DFT results

HfSrBaGeO6 in F-43m by PBEsol => Poisson's ratio (Hill average) 0.249, longitudinal speed of sound in a polycrystal 6.546 km/s, transverse speed of sound in a polycrystal 3.783 km/s, elastic Debye temperature 537.6 K
zincblende aluminium phosphide by LDA => Poisson's ratio (Hill average) 0.265, Vickers hardness (empirical estimate) 7.452 GPa, longitudinal speed of sound in a polycrystal 8.014 km/s, transverse speed of sound in a polycrystal 4.529 km/s, elastic Debye temperature 552.5 K; vs expt.: Vickers hardness = 9.4 GPa (zincblende), Debye temperature = 687 K (300 K)
tin(IV) sulfide in Fd-3m by LDA => Poisson's ratio (Hill average) 0.230, longitudinal speed of sound in a polycrystal 4.376 km/s, transverse speed of sound in a polycrystal 2.592 km/s, elastic Debye temperature 303.6 K
Hf3TiN4 in Pm-3m by r2SCAN => Poisson's ratio (Hill average) 0.242, longitudinal speed of sound in a polycrystal 6.644 km/s, transverse speed of sound in a polycrystal 3.876 km/s, elastic Debye temperature 574.0 K
cubic perovskite PTO by vdW-DF2 => Poisson's ratio (Hill average) 0.273, longitudinal speed of sound in a polycrystal 5.942 km/s, transverse speed of sound in a polycrystal 3.320 km/s, elastic Debye temperature 465.7 K; vs expt.: PbTiO3 (tetragonal perovskite, P4mm): Poisson's ratio = 0.2; PbTiO3 (P4mm): Debye temperature = 337 K (polycrystal, calorimetric, specific heat)
zincblende aluminum nitride by r2SCAN+D4 => Poisson's ratio (Hill average) 0.242, Vickers hardness (empirical estimate) 20.32 GPa, longitudinal speed of sound in a polycrystal 10.95 km/s, transverse speed of sound in a polycrystal 6.392 km/s, elastic Debye temperature 969.1 K; vs expt.: AlN (P63mc): Poisson's ratio = 0.25 (ceramic, 298 K), longitudinal speed of sound = 10.4 km/s, transverse speed of sound = 6.27 km/s (typical polycrystalline ceramic, density 3.23 g/cm3), Debye temperature = 967 K (from elastic constants, from the measured elastic constants of Gerlich); AlN (hexagonal, P63mc): microindentation hardness = 12 GPa
vacancy-ordered double perovskite cesium hexaiodostannate by r2SCAN => Poisson's ratio (Hill average) 0.271, longitudinal speed of sound in a polycrystal 1.943 km/s, transverse speed of sound in a polycrystal 1.089 km/s, elastic Debye temperature 100.6 K
zincblende cadmium sulphide by PW91 => Poisson's ratio (Hill average) 0.357, longitudinal speed of sound in a polycrystal 4.106 km/s, transverse speed of sound in a polycrystal 1.938 km/s, elastic Debye temperature 219.1 K; vs expt.: CdS (P63mc): Poisson's ratio = 0.364 (isotropic average of measured elastic constants), transverse speed of sound = 1.76 km/s, Debye temperature = 219 K; CdS (hexagonal, point group 6mm, P63mc): longitudinal speed of sound = 4500 m/s (single crystal, extensional mode)